{"formula": "Mn₂FeAl intermetallic", "sg": "#99", "xc": "DFT (r2SCAN)", "remark": "doubtful", "density of states within about 0.4 eV of the Fermi level [states/eV per atom]": 0.730, "spin polarisation near the Fermi level [%]": -40.08, "largest spin moment on one atom [μB]": 3.800}
{"formula": "AgIn intermetallic", "sg": "#11", "case": "(1 0 0) facet, 9.7 Å film", "xc": "HISS", "remark": "doubtful", "density of states within about 0.2 eV of the Fermi level [states/eV per atom]": 0.264}
{"formula": "Cu2CdSnTe4", "sg": "I-42m", "case": "Ti substituting for Cd, 1 in 4", "xc": "r²SCAN+rVV10", "remark": "doubtful: the moment doesn't fit the electron count, so bands are partly filled on this k-mesh", "net spin moment of the cell [μB]": 0.518, "largest spin moment on one atom [μB]": 0.675}
{"formula": "lithium strontium tantalum oxide LiSr₃TaO₆", "sg": "#167", "case": "neutral vacant tantalum site, 44-atom cell", "xc": "DFT (PBEsol)", "mean outward shift of the defect site's first shell of neighbours [Å]": 0.133, "largest shift of a host atom [Å]": 1.279}
{"formula": "(112̄0)-oriented InAl₃P₃Sb surface", "sg": "#160", "case": "10.1 Å film", "xc": "DFT (r2SCAN)", "surface energy [J/m2]": 0.72}
{"formula": "Zr₄V₈W₄C₅N₃", "sg": "#42", "xc": "hybrid DFT (HSE06)", "remark": "doubtful: it includes the strain energy of another functional's geometry", "energy of mixing from ZrV2WN2 and ZrV2WC2 in the Pmma structure [meV/atom]": 19.88}
{"formula": "Sr6IrRhC6P4N2", "sg": "Pm", "xc": "DFT (PBEsol)", "remark": "doubtful: the gap is so narrow that the bands may be inverted", "mean electron effective mass [m_e]": 2.00}
{"formula": "γ-InSe", "sg": "R3m", "case": "Ir substituting for In (site 2 of 2), 1 in 14", "xc": "r²SCAN+rVV10", "lattice constant a [Å]": 4.019, "lattice constant c [Å]": 24.96, "mean distance from the doped site to its 4 nearest neighbours [Å]": 2.466, "change in volume per atom [%]": -1.133}
{"formula": "RhCuAl2", "sg": "Fm-3m", "case": "Si substituting for Al, 1 in 16", "xc": "DFT-LDA", "remark": "doubtful: it includes the strain energy of another functional's geometry", "substitution energy [eV]": 0.62}
{"formula": "Pt4Pd5Zn4", "case": "(110) film, about 14 Å thick (on the ordered crystal's own axes), with Au for the outermost Pt", "xc": "hybrid DFT (HSE06)", "work function [eV]": 4.67}
{"formula": "barium niobium iron oxide Ba₃NbFe₂O₉", "sg": "#164", "xc": "PBEsol+DMFT", "largest lasting moment of a d shell in the paramagnet [μB]": 4.216, "largest instantaneous moment of a d shell [μB]": 4.313}
{"formula": "HfIrSn intermetallic", "case": "(110)-cut slab, about 9 Å thick, with Ru for the outermost Ir", "xc": "hybrid DFT (HSE06)", "calculated band gap [eV]": 0.00}
{"formula": "Nb₈Mn intermetallic", "sg": "#139", "xc": "PET-OMat-S (machine-learned potential)", "elastic constant C44 [GPa]": 8.57, "Poisson's ratio (Hill average)": 0.442, "longitudinal speed of sound in a polycrystal [km/s]": 4.949, "transverse speed of sound in a polycrystal [km/s]": 1.598, "elastic Debye temperature [K]": 208.7}
{"formula": "TaCo₂Al intermetallic", "sg": "#225", "measured": "ordered moment 0.75 μB (for Co)", "xc": "hybrid DFT (HSE06)", "net spin moment of the cell [μB]": 16, "largest spin moment on one atom [μB]": 1.365}
{"formula": "zirconium tungsten molybdenum nitride ZrW₂MoN₂", "sg": "#99", "xc": "DFT (r2SCAN)", "lattice constant a [Å]": 3.034, "lattice constant c [Å]": 8.412, "density [g/cm³]": 12.50, "mean distance to the nearest neighbour [Å]": 2.206, "shortest distance between two atoms [Å]": 2.135}
{"formula": "Ta3NbC2N2", "sg": "P-6m2", "case": "(11-20) surface, 4.5 Å film", "xc": "r²SCAN+SOC", "work function [eV]": 4.17}
{"formula": "barium gold gallium germanide Ba₂Au₃Ga₄Ge", "sg": "#21", "case": "silicon atom occupying a gallium lattice site (site 2 of 3), 1 in 12", "xc": "DFT (r2SCAN)", "lattice constant a [Å]": 6.502, "lattice constant b [Å]": 6.545, "lattice constant c [Å]": 10.63, "mean distance from the doped site to its 4 nearest neighbours [Å]": 2.574, "change in volume per atom [%]": -0.569}
{"formula": "(0 1 0)-oriented Cu₃O₂F₂ surface", "sg": "#14", "case": "12.0 Å film", "xc": "hybrid DFT (HSE06)", "ionization energy [eV]": 7.01}
{"formula": "stannite Cu₂ZnSnS₄", "xc": "GW (G0W0@r²SCAN)", "calculated widest gap near the Fermi level [eV]": 0.438, "calculated gap between filled and empty levels [eV]": 0.438}
{"formula": "NbIr₂Co intermetallic", "sg": "#123", "case": "manganese atom occupying a cobalt lattice site, 1 in 8", "xc": "DFT (PBEsol)", "remark": "doubtful: the cells may be in different spin or electronic states, so their differences needn't come from the stated change", "substitution energy [eV]": 0.19}
{"formula": "Nb₂CSe₂", "case": "two-dimensional (2D) nanosheet", "xc": "DFT (r2SCAN)", "work function [eV]": 5.23}
{"formula": "Mg₆Sn₅Bi intermetallic", "sg": "#71", "case": "(0 0 1) facet, 14.5 Å film", "xc": "DFT (r2SCAN)", "remark": "doubtful: the cells may differ in a second way, such as a distortion that only some of them made, so their differences needn't come from the stated change", "density of states within about 0.2 eV of the Fermi level [states/eV per atom]": 0.394}
{"formula": "sodium scandium sulfide NaScS₂", "sg": "#166", "xc": "hybrid DFT (HSE06)", "volume [Å³/atom]": 20.1}
{"formula": "cesium sodium chromium fluoride Cs₂NaCrF₆", "sg": "#225", "case": "neutral vacant chromium site, 40-atom cell", "xc": "hybrid DFT (HSE06)", "calculated gap between filled and empty levels [eV]": 1.704, "net spin moment of the cell [μB]": 6, "largest spin moment on one atom [μB]": 1.767}
{"formula": "calcium iron oxide Ca₄FeO₅", "sg": "#87", "xc": "MACE-MPA-0 (machine-learned potential)", "elastic constant C11 [GPa]": 137.5, "elastic constant C12 [GPa]": 138.1, "elastic constant C13 [GPa]": 65.57, "elastic constant C33 [GPa]": 199.1, "elastic constant C44 [GPa]": 67.80}
{"formula": "RuAsSe", "sg": "#14", "xc": "DFT (PBEsol)", "formation energy [eV/atom]": -0.46}
{"formula": "Sc3Ni4Ge4", "sg": "Immm", "xc": "r²SCAN+rVV10", "density of states within about 0.4 eV of the Fermi level [states/eV per atom]": 0.503}
{"formula": "PdSi3P2", "sg": "P1", "xc": "HISS", "mean electron effective mass [m_e]": 0.20}
{"formula": "barium palladium sulfide BaPdS₂", "case": "(110)-cut slab, about 11 Å thick, with Ca for the outermost Ba", "xc": "hybrid DFT (HSE06)", "calculated smallest direct gap [eV]": 1.664}
{"formula": "niobium tin sulfide NbSn₂S₆", "sg": "#148", "case": "neutral tin interstitial, 36-atom cell", "xc": "HSE06+D3(BJ)", "density of states within about 0.4 eV of the Fermi level [states/eV per atom]": 0.222}
{"formula": "Y2ScAg", "sg": "P4/mmm", "xc": "hybrid DFT (HSE06)", "density of states within about 0.2 eV of the Fermi level [states/eV per atom]": 1.141, "mean Fermi velocity [10⁵ m/s]": 2.727}
{"formula": "HfMn₄Ga intermetallic", "sg": "#216", "case": "cadmium atom occupying a gallium lattice site, 1 in 4", "xc": "DFT (r2SCAN)", "remark": "doubtful: the cells may be in different spin or electronic states, so their differences needn't come from the stated change", "density of states within about 0.4 eV of the Fermi level [states/eV per atom]": 0.841, "spin polarisation near the Fermi level [%]": -24.05, "net spin moment of the cell [μB]": 23.01, "largest spin moment on one atom [μB]": 3.142}